r²SCAN run on NiCu4Ge in P4/nmm, (101) surface finished: surface energy = 1.65 J/m²
HSE06 run on Ba7Cu8PtSi16O48 in P1 finished: volume = 13.9 Å³ per atom
r²SCAN run on CrTi2VN4 in I-4m2 finished: largest atomic moment = 2.21 μB, magnetisation = 0.00 T, size of the spin polarisation at Fermi level = 0.00 %, lead of parallel spins over the best other order = -66 meV per magnetic atom
r²SCAN run on PaCo4In in F-43m finished: volume = 14.7 Å³ per atom
r²SCAN run on Sc2RuTe2 in I-42d finished: volume = 23.4 Å³ per atom
r²SCAN run on LaFeGe2O7 in C2 finished: formation energy = -2.22 eV per atom
HSE06 run on HfSnN2 in R3m finished: calculated least direct gap = 2.33 eV
r²SCAN run on FeGa2S4 in I-4 finished: volume = 21.2 Å³ per atom [experiment: FeGa2S4 (P-3m1): volume 19.91 Å³/atom (diffraction)]
r2SCAN+rVV10 run on LiGaO2 in Pmc2_1 finished: density = 4.29 g/cm³, energy above competing phases = 7 meV/atom, cohesive energy = 4.83 eV/atom [experiment: LiGaO2 (orthorhombic, class 2mm, Pna21): density 4.19 g/cm³]
r²SCAN run on Hf2ZrC2N in P4/nmm finished: formation energy = -1.41 eV per atom
r²SCAN run on Li5Ba6Cu5MgGe4Si2S24 in P1, substitutional P on the S site (P_S) finished: room-temperature width of the acceptor's emission band = 0.33 eV
r2SCAN+rVV10 run on Ag in Pm-3n finished: formation energy = 0.10 eV per atom
r2SCAN+rVV10 run on massicot (PbO), (100)-oriented surface, against: water finished: semilocal ionisation energy = 5.13 eV, semilocal electron affinity = 2.75 eV
r²SCAN run on Tb5ZrN6 in C2/m, dilute-limit O incorporation finished: heat of solution of O on N's site = -6.79 eV, heat of solution of O on N's site at saturation = 0.15 eV, change of volume by one atom of O on N's site = -2.0 Å³
RPA, on RPBE's structures run on LuPtAs(11-22) in P-6m2, sites: 1 finished: adsorption energy of H in the RPA = -0.36 eV
r2SCAN+U run on NaGdZn6Ni12O32 in Cm finished: bulk modulus = 162 GPa
r2SCAN+rVV10 run on CaY3Sb4S12 in Pm finished: shear modulus = 24 GPa, Young's modulus = 62 GPa
r²SCAN run on Ta4Rh3(20-21) in P6/mmm finished: surface energy = 2.61 J/m²
r2SCAN+rVV10 run on Ti20S21 in Pmm2 finished: net magnetic moment = 0.00 μB per atom
r²SCAN run on Rb4In2SnTa2O12 in P-3m1 finished: volume = 14.1 Å³ per atom
HSE06 run on Na2Ti2O5 in Ima2 finished: calculated band gap = 3.99 eV
r²SCAN run on Zn19Zr19NbN40 in Cm finished: volume = 12.4 Å³ per atom
r²SCAN run on Pd2AlO6 in Pbcn (remark: the magnetic order is undecided) finished: net magnetic moment = 0.11 μB per atom
RPBE run on ScWC2(100) in Fd-3m finished: adsorption energy of H by RPBE = -0.37 eV
r2SCAN+U run on MoO(OH) in I4/m finished: largest atomic moment = 1.61 μB, magnetisation = 0.00 T, lead of parallel spins over the best other order = -29 meV per magnetic atom
r²SCAN run on KNa7Ba4Mg4(PO4)8 in P1 finished: energy above competing phases = 22 meV/atom
G₀W₀@r2SCAN run on Rb2CaSnO4 in Pbcm finished: calculated band gap by G0W0 = 5.05 eV
r²SCAN run on Y7Co8O24 in Cm finished: net magnetic moment = 0.03 μB per atom
r2SCAN+rVV10, against HSE06's band edges run on BeTe in P63mc, Sb on Te's site finished: defect's acceptor level, above the valence-band top = 0.57 eV, defect's deepest level, from the nearer band edge = 0.57 eV, peak energy of the acceptor's emission = 2.06 eV, defect's classical barrier to capture = 4.28 eV
r2SCAN+rVV10 run on SiO2 in C2/m finished: density = 2.42 g/cm³, cohesive energy = 6.52 eV/atom [experiment: SiO2 (hexagonal quartz-like): density 2.65 g/cm³; SiO2 (α-quartz, P3121): cohesive energy 6.41 eV per atom]
r²SCAN run on Be3TaN3(20-21) in P6_3/mmc finished: surface energy = 1.73 J/m²
r²SCAN run on Mo19Si5B16 in P-4m2 finished: density = 8.13 g/cm³, energy above competing phases = 7 meV/atom, cohesive energy = 6.24 eV/atom, states at Fermi level = 0.28 per eV per atom